DFT results

| formula | symmetry | system | measured | functional | remark | result |
|---|---|---|---|---|---|---|
| YFeIrSi2 | I-4m2 | - | - | SCAN+rVV10 | - | DOS near EF (about ±0.4 eV) 0.465 states/eV per atom |
| Ag5Te2S | C2/c | - | - | r2SCAN meta-GGA | - | mass density 6.752 g/cm³; mean nearest-neighbor separation 2.598 angstrom; length of lattice vector a 4.585 angstrom; b-axis length 13.74 angstrom; lattice constant c 12.91 angstrom; lattice angle β of the conventional cell 90.67 ° |
| ScPd7Ge2 | - | (100) slab, around 8 Å in thickness, indices relative to the ordered structure's axes, outermost Pd exchanged for Pt | - | HSE06 hybrid DFT | - | work function 4.93 eV |
| Cd6SeTe5 | P3m1 | V_{Cd}^× (site 4 of 6), calculated in a cell of 36 atoms | - | MS1 | doubtful: the moment doesn't fit the electron count, so bands are partly filled on this k-mesh | calculated largest energy gap near the Fermi level 0.443 eV; calculated E_LUMO − E_HOMO 0.000 eV |
| Y2SiS | I41/amd | - | - | r2SCAN+D3(BJ) | - | average volume per atom 22.9 A^3/atom |
| Nb3WMo8(001) | Immm | 14.2 Å slab | - | r2SCAN meta-GGA | - | work function 4.09 eV |
| Fe3Al | Immm | - | Fe3Al (Fm-3m): saturation moment per atom = 1.3 μB | r2SCAN meta-GGA | doubtful: it relaxed to a cell whose proportions differ from the given one's by over 8% | net magnetic moment μ 1.85 Bohr magnetons per atom |
| ordered Ba0.5Ca0.5ZnSn | P-3m1 | Sn_{Zn}^×, 24-atom simulation cell, with respect to the elemental phases | - | r2SCAN meta-GGA | - | energy of formation 0.41 eV |
| InGa2Al3Sb2P4 | P1 | - | - | HSE12s | - | calculated E_gap 1.65 eV |
| linzhiite (FeSi2) | - | (110) facet, 7.6 Å slab | FeSi2 (Cmce): work function = 4.7 eV (film, ultraviolet photoelectron spectroscopy) | DFT-LDA | - | work function 5.10 eV |
| BiRhBr6 | C2 | - | - | PET-OMat-S+D3(BJ) (machine-learned potential) | - | average volume per atom 30.7 A^3/atom |
| Ti2MnTe6 | - | sheet | - | r2SCAN+rVV10 | - | work function 5.01 eV |